Simulation summary

Q: What does PBE+D4 give for LiRbSe2 in P63/mmc?
A: The electron effective mass m* is 0.63 m₀.

Task: estimate the PBE result for CaAl2HfO6 in Imm2.
Answer: electron effective mass m* 1.16 m₀

Q: What does PBEsol give for Cu8O2SeS in F-43m (-3% biaxial strain in (001), no Poisson relaxation)?
A: The electron effective mass m* is 0.15 m₀.

Task: estimate the PBE result for tetragonal lanthanum oxide chloride in P4/nmm (under biaxial strain of +4.5% in the (100) plane).
Answer: electron effective mass m* 1.13 m₀

Q: What does rev-vdW-DF2 give for VInPb2O6 in Pmm2 (remark: doubtful)?
A: The electron effective mass m* is 1.75 m₀.

Task: estimate the r²SCAN result for TiSiO4 (titanium orthosilicate) in P-3m1 (at p = 2 GPa).
Answer: electron effective mass m* 1.28 m₀

Task: estimate the PBEsol result for InP (indium(III) phosphide) (+2.4% biaxial strain in (001), no Poisson relaxation) (remark: doubtful: the gap is so narrow that the bands may be inverted).
Answer: electron effective mass m* 0.03 m₀
In experiments on unstrained InP (F-43m), the electron mass is 0.077 m_e (at Γ).

Q: What does SCAN give for AlGaAsSb in P3m1 (under biaxial strain of +2% in the (0001) plane)?
A: The electron effective mass m* is 0.18 m₀.

Q: What does PBE give for LiInS2 (lithium indium sulfide) in Pmmm?
A: The electron effective mass m* is 0.52 m₀.

Task: estimate the LDA (VWN) result for ZnTe (zinc telluride).
Answer: electron effective mass m* 0.06 m₀
In the lab, ZnTe (F-43m) shows an electron mass of 0.12 m_e (average weighted mass).

Q: What does PBEsol give for paraelectric LiNbO3 in R-3c (at 6 GPa)?
A: The electron effective mass m* is 0.60 m₀.

Task: estimate the PBE result for Si2CO6 in C222.
Answer: electron effective mass m* 0.55 m₀

Task: estimate the revPBE result for CsCl-type caesium hydride in Pm-3m (+2.25% shear, axes [110] and [001]) (remark: doubtful).
Answer: electron effective mass m* 0.40 m₀

Task: estimate the PBEsol result for GaInAl2O6 in P-6m2 (cell parameters taken from Sc2InGaO6).
Answer: electron effective mass m* 0.20 m₀

Task: estimate the AM05 result for Ag3AsO3 in R3c (+2% biaxial strain in (0001), no Poisson relaxation) (remark: doubtful: the k-points may have missed a band edge, or a crossing of bands).
Answer: electron effective mass m* 1.14 m₀

Q: What does PBEsol give for h-boron nitride in P63/mmc?
A: The electron effective mass m* is 0.52 m₀.

Q: What does r²SCAN give for HfGeN2 in C2/m?
A: The electron effective mass m* is 0.63 m₀.

Q: What does PBE give for wurtzite zinc(II) sulfide (+1.5% [1-100] uniaxial strain)?
A: The electron effective mass m* is 0.17 m₀.
Experimentally, unstrained ZnS (P63mc) has an electron mass of 0.28 m_e (experimental value quoted from Madelung's 1992 compilation).

Q: What does LDA+U give for rhodochrosite (manganese(II) carbonate) in R-3c (under biaxial strain of -0.5% in the (10-10) plane)?
A: The electron effective mass m* is 1.23 m₀.

Q: What does GLLB-SC give for ScN in P63/mmc (+0.75% biaxial strain in the (0001) plane)?
A: The electron effective mass m* is 0.45 m₀.

Task: estimate the LAK result for Ga2InBN4 in Cm (at p = 10 GPa).
Answer: electron effective mass m* 0.26 m₀

Q: What does PBE+D3(BJ) give for Ge3Si3N8 in R-3m?
A: The electron effective mass m* is 0.35 m₀.

Task: estimate the mBJ result for ZnLiCsF4 in P4/mmm (at p = 4 GPa).
Answer: electron effective mass m* 0.68 m₀

Task: estimate the PBEsol result for MgHgIn4S8 in F-43m (+3% biaxial strain in the (110) plane).
Answer: electron effective mass m* 0.08 m₀

Task: estimate the optB88-vdW result for TiZr2SiO8 in Cmmm (remark: doubtful).
Answer: electron effective mass m* 1.56 m₀

Task: estimate the r²SCAN+rVV10 result for ZnSnO2 in P4mm (on the lattice of CdSnO2).
Answer: electron effective mass m* 0.34 m₀

Task: estimate the PBEsol result for VTa3N4O4 in Cm (cell parameters taken from Ta3NbN4O4).
Answer: electron effective mass m* 1.09 m₀

Q: What does PBE give for In2CdSe2Te2 in C2 (-1.5% [100] uniaxial strain)?
A: The electron effective mass m* is 0.10 m₀.

Task: estimate the r²SCAN result for Ca2PBr in P-6m2.
Answer: electron effective mass m* 0.32 m₀

Q: What does TPSS give for WSnO5 in Cc (-2% [010] uniaxial strain) (remark: doubtful)?
A: The electron effective mass m* is 1.37 m₀.

Task: estimate the PBEsol result for Sn2YKO6 in P4/mmm.
Answer: electron effective mass m* 0.22 m₀

Q: What does PBE give for AgBiO2 in R-3m (+1.5% biaxial strain in the (0001) plane)?
A: The electron effective mass m* is 0.46 m₀.